First-principles data

formula; space group; system; functional; remark; result; measured
RhPt2Zn; I4/mmm; (100) surface, 7.7 Å film; optPBE-vdW; -; net moment 0.00 μB/atom; -
SrPb3; Pm-3m, #221; -; HSE06; -; calculated band gap 0.00 eV; band gap 0 eV (a metal, no gap)
IrCo5(10-10); P-62m, #189; 11.3 Å thick; PBEsol; -; net moment 1.51 μB/atom; -
Sc6CoAg2; Amm2, #38; neutral Ag vacancy, 27-atom cell, chemical potentials of the pure elements; HSE06; doubtful: it includes the strain energy of another functional's geometry; defect formation energy 1.18 eV; -
Au2GaSn2(010); Cmc2_1, #36; 6.5 Å thick; PET-OMat-S (machine-learned potential); -; surface energy 0.46 J/m2; -
BaAlSnH; -; (11-20)-cut slab, slab thickness of about 11 Å, indexed in the ordered cell, H atoms nearest the surface replaced with Cl; HISS; -; electron affinity 3.54 eV; -
CrGa2S4; P-3m1; -; OFR2; -; calculated band gap 0.00 eV; -
K2B2Se7; P-1, #2; neutral Se self-interstitial, 44-atom cell, chemical potentials of the pure elements; rev-vdW-DF2; doubtful: it includes the strain energy of another functional's geometry; defect formation energy 0.88 eV; -
Si2SeS; C2; -; vdW-DF2; -; energy of mixing from SiS and SiSe in the C2/m structure 1.053 meV/atom; -
Nb3W6Ta2Mo; Immm, #71; -; HISS; -; volume 16.4 Å³/atom; -
La3Cr2N6(101); I4/mmm, #139; 11.2 Å thick; PET-OMat-S (machine-learned potential); -; surface energy 0.92 J/m2; -
HfInSe2; R3m; neutral Hf vacancy, 28-atom cell, from the pure elements; PET-OMAD-S (machine-learned potential); -; defect formation energy 2.54 eV; -